DFT results

r2SCAN meta-GGA gives Be in an interstitial position in NbRhP in Pnma, #62 a binding energy of a single interstitial Be atom of -2.44 eV, a lattice volume expansion due to a single beryllium interstitial of 10.6 Å3 and a net cell magnetic moment change ΔM for one added Be atom of 0.00 μ_B. r2SCAN meta-GGA predicts that Y3NiPt in P21/m has a calculated density of 7.38 g/cm^3, an E_compound − E_competing phases of 45 meV/atom, a cohesive energy of 5.24 eV atom⁻¹ and a density of states at the Fermi level of 0.71 per eV per atom. r2SCAN meta-GGA gives Pd3Bi2S2 in C2/m a calculated density of 8.92 g/cm^3, an E_compound − E_competing phases of 11 meV/atom, a cohesive energy of 3.63 eV atom⁻¹ and a density of states at the Fermi level of 0.28 per eV per atom. r2SCAN, harmonic predicts that CuHg2AlS4 in I-4, #82 has a minimum optical phonon frequency at q = 0 (r2SCAN, imaginary given as negative) of 36 cm^-1, a highest optical phonon frequency at the Gamma point calculated with r2SCAN without LO/TO splitting of 430 cm^-1, a lowest wavenumber of the cell-doubling phonons calculated with r2SCAN (negative if imaginary) of 27 cm^-1, a r²SCAN minimum phonon frequency (negative if imaginary, otherwise set to 0) of 0 cm^-1, a phonon cutoff frequency from r2SCAN of 451 cm^-1 and a r2SCAN phonon frequency averaged over all modes of 197 cm^-1. HSE06 hybrid DFT predicts that FeIn24Si11S36 in P1, #1 has a calculated minimum vertical gap between the valence and conduction bands of 1.42 eV. r2SCAN+rVV10 predicts that Na4(AsO4)(OH) in Pnma, #62 has a volume per atom of 12 Å³/atom. r2SCAN+rVV10 gives Mg2HgSe3 in Cc a ΔEf of -1.0 eV atom⁻¹. r2SCAN+rVV10 predicts that Bi2In3GaSe9 in P21/m, #11 (nonmagnetic calculation) has a ΔEf of -0.6 eV atom⁻¹. r2SCAN meta-GGA gives Sr2AlSbO6 in I4/m, #87 a ΔEf of -2.8 eV atom⁻¹. r2SCAN with the RPA's correction gives a neutral missing Zn atom in SrZn2N2 in P-3m1, #164 a formation energy of a neutral Zn vacancy including the random phase approximation correction of 2.96 eV. r2SCAN meta-GGA predicts that YMgAu(11-21) in P-62m, #189 (remark: on the MgAu side of (11−21), next to Mg and Y) has a r2SCAN dissociative adsorption energy of CH4 (adjacent fragments) of -1.18 eV. r2SCAN meta-GGA predicts that Sr2GeS4 in Ama2, #40 has an energy of the next band above the CBM at the same k-point, relative to the CBM of 0.65 eV, a minimum splitting between the top two valence bands near the VBM of 0.00 eV, a hole effective mass in the lightest direction of 1.51 m_0, an effective hole mass mh* along the direction of largest mass of 3.15 m_0, a magnitude of the exchange splitting of the valence band edge of 0.00 eV and a separation ΔE between the top valence band and the next lower band at the hole band edge of 0.09 eV. r2SCAN+rVV10 predicts that TiSe5 in Cmcm, #63 has a volume per atom of 24 Å³/atom. r2SCAN meta-GGA gives Pu6ZrO12 in R-3 a net magnetization of 1.5 μB per atom. r2SCAN+rVV10 gives Tl3AgTe2(001) in P21/c, #14 a γ_surf of 0.4 J/m2. r2SCAN+rVV10 gives Lu2Zr2O7 in C2/m, #12 a net magnetization of 0.0 μB per atom. HSE06 hybrid DFT predicts that BaSrZrSnO6 in F-43m, #216 has a calculated minimum vertical gap between the valence and conduction bands of 6.09 eV, a calculated band gap with SOC of 6.09 eV, a calculated density of 6.28 g/cm^3 and an E_compound − E_competing phases of 19 meV/atom. HSE06 hybrid DFT predicts that orthorhombic inverse perovskite Ca3GeO in Pnma, #62 has a calculated minimum vertical gap between the valence and conduction bands of 0.65 eV, a calculated band gap with SOC of 0.60 eV, a calculated density of 3.30 g/cm^3 and an E_compound − E_competing phases of -14 meV/atom. When Ca3GeO (Imma) is measured, the optical gap is 0.8 eV (from a Tauc plot for a direct gap, at room temperature, by diffuse reflectance, on a pressed powder) and the band gap is 0.8 eV (powder, diffuse reflectance). r2SCAN meta-GGA gives Th2Pd2Bi in P4/mbm a bulk elastic modulus of 105 GPa. r2SCAN meta-GGA predicts that Ni3PdSi4 in P21/m, #11 has a volume per atom of 13 Å³/atom. r2SCAN meta-GGA gives Mo2BeB in Amm2, #38 a net magnetization of 0.0 μB per atom. the study of doping limits (r2SCAN, against HSE06's band edges) predicts that CdSnO3 in Pnma, #62 has a depth of the n-type pinning level below the bottom of the conduction band of -1.39 eV and a VBM-referenced Fermi energy at the hole-doping limit of 1.68 eV. r2SCAN meta-GGA gives rock salt YSe in Fm-3m, #225 (nonmagnetic calculation) a calculated density of 5.84 g/cm^3, a cohesive energy of 5.33 eV atom⁻¹ and a density of states at the Fermi level of 0.498 per eV per atom. r2SCAN meta-GGA predicts that SrRh6Si4 in P-6m2, #187 has an elongation ratio of the Wulff shape of 1, a flatness of the equilibrium crystal shape of 1.041, a fractional area of the dominant set of symmetry-equivalent faces on the Wulff polyhedron of 44 %, an average surface energy γ_avg of the Wulff particle of 1.84 J/m2, an energy of formation of a 5 nm nanocrystal of -0.704 eV atom⁻¹ and an equilibrium morphology sphericity of 0.97.